Computed values

| Crystal | Space group | Case | Theory | Volume [Å³ per atom] | experiment |
|---|---|---|---|---|---|
| SiPb | Iba2, orthorhombic | - | r2SCAN meta-GGA | 27 | - |
| InAlN2 | P3m1 | +0.5% uniaxial strain along [0001] | PET-MAD-S 1.6 (machine-learned potential) | 13 | - |
| InHfF5 | Imm2 | - | r2SCAN+SOC | 21 | - |
| Ba4H4At3Cl | I4mm, tetragonal | - | optB86b-vdW | 29 | - |
| Pt2ZrO6 | P-31m, trigonal | - | AM05 | 11 | - |
| BC8 Si | - | under biaxial strain of -0.8% in the (001) plane | SCAN | 18 | unstrained Si (Ia-3): volume = 18.26 Å³/atom (diffraction) |
| pyrite-type MgSe2 | - | - | DFT (PBEsol) | 22 | - |
| ZnPtTi4 | P4/mmm, tetragonal | - | vdW-DF3-opt2 | 16 | - |
| VTa2C3 | P-3m1, trigonal | - | WC | 10 | - |
| SnScTe | P4/nmm, tetragonal | under 2 GPa pressure | PET-OMat-S (machine-learned potential) | 24 | - |
| Au3AsSe4 | I-42m, tetragonal | - | r2SCAN meta-GGA | 26 | - |
| AgCdPO4 | I-4, tetragonal | - | r2SCAN+D3(BJ) | 15 | - |
| ordered SrTa0.5Nb0.5F7 | Pm, monoclinic | under biaxial strain of -0.75% in the (001) plane | r2SCAN meta-GGA | 13 | - |
| AgCs2PBr6 | Fm-3m, cubic | - | HSE06 hybrid DFT | 32 | - |
| ZnAuAgMgCa | C222_1, orthorhombic | - | WC | 20 | - |
| ordered In0.4Al0.6As | I-4m2, tetragonal | - | DFT (PBEsol) | 25 | - |